Calculated properties

ordered W<sub>0.5</sub>Mo<sub>0.5</sub>O<sub>3</sub> (Imma), (001)-plane biaxial strain: +3%
functional: DFT (PBEsol)
E(ε) − E(0): 33.12 meV per atom
⟨σ<sub>∥</sub>⟩ (tension positive): 12.78 GPa

wurtzite LiBr
functional: DFT (PBE)
remark: without LO-TO splitting
highest optical phonon frequency at Γ: 324 cm⁻¹
experiment: LiBr (Fm-3m): highest zone-centre phonon 171 cm⁻¹ (film, 295 K, far-infrared transmission minimum)